When KBr (Fm-3m) is measured, the volume is 35.69 Å³/atom (diffraction). B1 potassium bromide was studied in DFT (PBE), where its mean atomic volume equals 37.6 Å^3/atom. antifluorite disodium selenide (at 1 GPa) was studied in DFT (PBE), where its directional harmonic mean hole mass ⟨1/m$_{h}$*⟩⁻¹ equals 0.764 m₀. As measured, In (distorted ccp, I4/mmm) has a density of 7.31 g/cm³. indium metal (Cmce, No. 64) was studied in DFT (PBEsol), where its density ρ equals 6.730 g/cm3, its avg. NN distance r$_{NN}$ equals 2.840 Å, its a-axis length equals 5.165 Å, its lattice constant b equals 8.699 Å, its unit cell dimension c equals 5.044 Å and its mean distance d$_{avg}$ of the 7 nearest atoms from the In site equals 3.051 Å. CrB-type scandium monosilicide (Cmcm, No. 63) was studied in DFT (PBEsol), where its near-Fermi-level density of states (DOS, window half-width ≈ 0.2 eV) equals 0.517 states/eV per atom, its G$_{Hill}$ equals 73.36 GPa, its Hill-averaged Young's modulus equals 179.6 GPa, its ν$_{VRH}$ equals 0.224, its polycrystalline longitudinal sound velocity equals 7.752 km/s and its isotropic aggregate V$_{S}$ equals 4.622 km/s. Within DFT (PBE), VAs (P63/mmc) is found to have a near-Fermi-level density of states (DOS, window half-width ≈ 0.2 eV) of 0.730 states/eV per atom and an average Fermi velocity of 2.064 10⁵ m/s. Experimentally, LiF (Fm-3m) has a band gap of 14.4 eV. LiF (Fm-3m) was studied in PBE0, where its calculated smallest valence-to-conduction band gap at the same k-point equals 12.32 eV. cristobalite-type boron orthophosphate (I$\bar{4}$, No. 82) (+3% biaxial strain in the (100) plane) was studied in MACE-MPA-0+D3(BJ) (machine-learned potential), where its strain-induced change in total energy equals 11.27 meV per atom and its direction-averaged in-plane stress σ$_{ip}$ (positive for tension) equals 5.455 GPa. Within non-SCC DFTB (tight binding), beta-cristobalite SiO2 (I-42d) (-1% biaxial strain in the (001) plane) is found to have a strain-induced change in total energy of 0.338 meV per atom and a direction-averaged in-plane stress σ$_{ip}$ (positive for tension) of -0.385 GPa. Experiment gives CaO (Fm-3m) a bulk modulus of 117 GPa. Within DFT-LDA, rock-salt burnt lime is found to have a bulk modulus of 130 GPa. Within DFT (PBE), AlB$_{2}$N$_{2}$P (I$\bar{4}$m2, No. 119) (remark: doubtful) is found to have a static dielectric constant ε$_{0}$ of 11.6. Within PET-OMat-S (machine-learned potential), NaCl-type yttrium monosulphide (+2% uniaxial strain along [110]) is found to have a min. optical phonon freq. at Γ (imag. as negative) of 278.4 cm^-1. MgCd$_{2}$Te$_{3}$ (I$\bar{4}$m2, No. 119) was studied in DFT (PBE), where its mean atomic volume equals 35.4 Å^3/atom. B$_{2}$NP (P3m1, No. 156) was studied in DFT (PBEsol) (remark: without LO-TO splitting), where its highest phonon wavenumber at q = 0 (without LO–TO splitting) equals 977 cm^-1. Within CHGNet 0.3.0 (machine-learned potential), GaBNP (P3m1, No. 156) (+1.5% biaxial strain in the (0001) plane) is found to have a mean atomic volume of 12.6 Å^3/atom. Within PBE+D3(BJ), antifluorite sodium monoxide (at 15 GPa) (remark: doubtful) is found to have a directional harmonic mean hole mass ⟨1/m$_{h}$*⟩⁻¹ of 6.117 m₀. Na$_{4}$I$_{3}$F (Pm$\bar{3}$m, No. 221) was studied in DFT (PBEsol), where its formation energy per atom equals -1.55 eV/atom. Experiment gives C (Fd-3m) a hole mass of 0.75 m_e (diamond, 298 K). Within DFT (PBEsol), cubic diamond (carbon) is found to have a directional harmonic mean hole mass ⟨1/m$_{h}$*⟩⁻¹ of 0.341 m₀. LiNi$_{2}$Si (Fm$\bar{3}$m, No. 225) was studied in DFT (PBEsol), where its density ρ equals 6.148 g/cm3, its avg. NN distance r$_{NN}$ equals 2.373 Å, its a-axis length equals 5.481 Å and its mean distance d$_{avg}$ of the 8 nearest atoms from the Ni site equals 2.373 Å. Within DFT-LDA, Cd3HgS4 (P-43m) is found to have a formation energy per atom of -0.56 eV/atom. As measured, GeS2 (I-42d) has a volume of 22.88 Å³/atom (diffraction). Within DFT (PBEsol), tetragonal GeS2 (I-42d) is found to have a mean atomic volume of 23.4 Å^3/atom. Within DFT (PBEsol), HfZrNb$_{2}$N$_{4}$ (P$\bar{6}$m2, No. 187) is found to have a formation energy per atom of -1.56 eV/atom. Within revPBE, lithium hydrogen fluoride (I4/mcm, No. 140) is found to have a mean atomic volume of 8.6 Å^3/atom. Within DFT (PBEsol), WC-type molybdenum monophosphide (+0.75% uniaxial strain along [1-100]) is found to have a ⟨ε$_{⊥}$⟩ of -0.183 %. In experiments on unstrained SrSe (rock-salt, Fm-3m), the bulk modulus is 43 GPa. rock-salt strontium monoselenide (Fm$\bar{3}$m, No. 225) (-0.8% uniaxial strain along [110]) was studied in DFT (PBEsol), where its bulk modulus equals 46 GPa.